Calculated properties

| compound | symmetry | method | V/N [A^3/atom] | lab value |
|---|---|---|---|---|
| Ga₃AsP₂ | P4mm, tetragonal | PET-OMAD-S (machine-learned potential) | 18 | - |
| ZnHgIn₄S₈ | F4̄3m, cubic | PET-OMAD-S (machine-learned potential) | 22 | - |
| GeIn₂Te₄ | R3̄m, rhombohedral | rev-vdW-DF2 | 30 | - |
| Ruddlesden–Popper Cs2CdCl4 | I4/mmm | PBE+D3(BJ) | 34 | volume 33.36 Å³/atom (diffraction) |
| rock-salt ScN | Fm-3m | GGA-PBE | 12 | volume 11.39 Å³/atom (diffraction) |
| RuIr₆ | C2/m, monoclinic | MACE-MPA-0 (machine-learned potential) | 14 | - |
| rock-salt InN | Fm-3m | GGA-PBEsol | 12 | InN (P63mc): volume 15.39 Å³/atom (diffraction) |
| AlInGaSb3 | P1 | GGA-PBE | 32 | - |
| Mo₂NiB₂ | Immm, orthorhombic | DFT-LDA | 10 | volume 10.23 Å³/atom (diffraction) |
| orthorhombic PtSi | Pnma | DFT-LDA | 15 | volume 14.95 Å³/atom (diffraction) |
| low cristobalite (SiO₂) | - | MACE-MPA-0 (machine-learned potential) | 16 | volume 14.27 Å³/atom (diffraction) |
| TiSi | Cmmm, orthorhombic | r2SCAN+rVV10 | 14 | - |
| MgAl₂TiN₄ | P6̄m2, hexagonal | PET-OMAD-S (machine-learned potential) | 11 | - |
| SnGeSi₂C₄ | Pm, monoclinic | GGA-PBEsol | 12 | - |
| ordered GaTe₀.₅Se₀.₅ | P3̄m1, trigonal | revPBE+D3(BJ) | 27 | - |
| 3R-MoS₂ | - | PBE+D3(BJ) | 17 | volume 17.61 Å³/atom (diffraction) |